DFT results

Formula & Space group & Case & experimental value & Functional & Remark & Result \\
\hline
scheelite-type ScVO4 & I41/a & (101) surface, 8.8 Å film & - & DFT (PBEsol) & - & electron affinity 3.89 eV \\
wurtzite InP & P63mc & Na substituting for In, 1 in 18 & - & DFT-LDA & doubtful: the moment doesn't fit the electron count, so bands are partly filled on this k-mesh & net spin magnetic moment per cell 0.751 μ_B; max. atomic spin moment ms 0.156 μ_B \\
Au4Cu3 & I4/mmm & (100) surface, 5.8 Å film & - & DFT (PBEsol) & - & electron work function 4.85 eV \\
GdNbO4 & C2/c & (010) surface, 5.5 Å film & - & PBEsol+SOC & - & max. atomic spin moment ms 6.738 μ_B; maximum absolute site-resolved orbital moment m_orb 0.017 μ_B \\
SrNi4SbAs2 & P4/mmm & neutral H interstitial, 32-atom cell, from the pure elements & - & DFT (PBEsol) & - & ΔEf 0.12 eV \\
WRu₅ (101̄0) & P6̄2m & film thickness 4.1 Å & - & HSE12s & - & near-Fermi-level density of states (DOS, window half-width ≈ 0.2 eV) 0.743 states/eV per atom \\
RbZnI3 & C2/m & (001) surface, 11.7 Å film & - & HSEsol & - & electron affinity 2.26 eV \\
BaMg₅Pt₂ (010) & Immm & film thickness 8.2 Å & - & HSE06 hybrid DFT & doubtful & near-Fermi-level density of states (DOS, window half-width ≈ 0.2 eV) 0.417 states/eV per atom \\
LaYGaAl & F4̄3m & neutral aluminum monovacancy, 32-atom host supercell & - & r2SCAN meta-GGA & - & near-Fermi-level density of states (DOS, window half-width ≈ 0.4 eV) 0.517 states/eV per atom \\
Hf₂PdGe₂ (100) & P4/mbm & film thickness 13.1 Å & - & DFT (PBEsol) & - & surface energy per unit area 2.00 J m⁻² \\
copper(III) fluoride & Im3̄ & copper-site platinum, 1 out of 8 & - & DFT-LDA & doubtful: it includes the strain energy of another functional's geometry & energy of substitution -1.42 eV \\
Y₄CuZn₂Ga & R3̄m & - & - & HSE06 hybrid DFT & - & near-Fermi-level density of states (DOS, window half-width ≈ 0.4 eV) 0.627 states/eV per atom \\
Ba₄SiCl₄ & C2/m & - & - & r2SCAN meta-GGA & - & electron band mass 0.58 m0 \\
Sn₃PtS₇Se & Cm & tin-site indium (next to 6 S), 1 out of 6 & - & DFT (PBEsol) & doubtful & energy of substitution 0.78 eV \\
Ca₂Cu₃InGa₄ & P4̄m2 & indium-site germanium, 1 out of 4 & - & r²SCAN+rVV10 & - & near-Fermi-level density of states (DOS, window half-width ≈ 0.4 eV) 0.351 states/eV per atom \\
SrZn₁₁ & I4₁/amd & zinc-site gallium (site 3 of 3), 1 out of 22 & - & DFT-LDA & - & near-Fermi-level density of states (DOS, window half-width ≈ 0.4 eV) 0.216 states/eV per atom \\
zinc-blende AlAs & F-43m & - & volume 22.67 Å³/atom (diffraction) & GFN1-xTB (tight binding) & - & V/N 21.7 Å³ per atom \\
Ti₄Pt₄GeSi₃ & I4̄2m & - & - & DD-RSH-CAM & - & calculated width of the largest electronic gap close to EF 1.514 eV; calculated E_LUMO − E_HOMO 1.514 eV \\
stishovite (silica) & P4₂/mnm & (101)-oriented surface, film thickness 9.0 Å & SiO2 (amorphous): ionisation energy 9.4 eV & HSEsol & - & IP 8.22 eV \\
LaRu₂GeN (100) & Cmcm & film thickness 5.9 Å & - & r2SCAN meta-GGA & - & mean nearest-neighbour (NN) spacing 2.145 Å; film thickness (nucleus to nucleus) 4.155 Å; minimum distance between any two atoms 1.800 Å \\
Mn2NiO8 & P-3 & - & - & HISS & - & max. atomic spin moment ms 1.673 μ_B \\
Hf₄C₂AsSe (112̄0) & P6̄m2 & film thickness 6.8 Å & - & r²SCAN+SOC & doubtful: it includes the strain energy of another functional's geometry & surface energy per unit area 2.22 J m⁻² \\
Hf₄InGaN₂ & P6̄m2 & - & - & DFT (PBEsol) & - & bulk modulus K 164 GPa \\
Na₂Al₂SSe₃ & C2 & aluminum-site tin, 1 out of 8 & - & MACE-MPA-0 (machine-learned potential) & - & energy of substitution 1.84 eV \\
Hf₂Co₁₂P₇ & P6̄ & neutral phosphorus monovacancy (site 1 of 3), 42-atom supercell, elemental reference states & - & MACE-MPA-0 (machine-learned potential) & - & ΔEf 2.88 eV \\
Sr₂Pt₃Zn₄In & C222 & zinc-site nickel (site 1 of 3), 1 out of 12 & - & r2SCAN meta-GGA & - & energy of substitution 1.15 eV \\
KSrSb & P6₃/mmc & - & - & r2SCAN meta-GGA & - & V/N 35.3 Å³ per atom \\
Pb3CdS2Se2 & R-3m & (11-20) surface, 4.2 Å film & - & r2SCAN meta-GGA & - & surface energy per unit area 0.20 J m⁻² \\
Rh₂Ag₂Cu₁₀TaAl & Fmm2 & - & - & DFT (PBEsol) & - & avg. distance from Ta to its 12 NNs 2.641 Å \\
Ta₅Ti₆NbAl₁₂ & I4/mmm & - & - & r2SCAN meta-GGA & - & near-Fermi-level density of states (DOS, window half-width ≈ 0.4 eV) 0.613 states/eV per atom; energy relative to the composition-weighted average of TiNbAl₂ and TaTiAl₂ in their P4/mmm forms 1.182 meV per atom \\
TaSnSe2 & P-6m2 & Sb substituting for Sn, 1 in 9 & - & DFT (PBEsol) & doubtful & energy of substitution 0.28 eV \\
AuAg2Sn & I-4m2 & Pt substituting for Ag (site 1 of 2), 1 in 16 & - & r2SCAN meta-GGA & - & energy of substitution -0.57 eV \\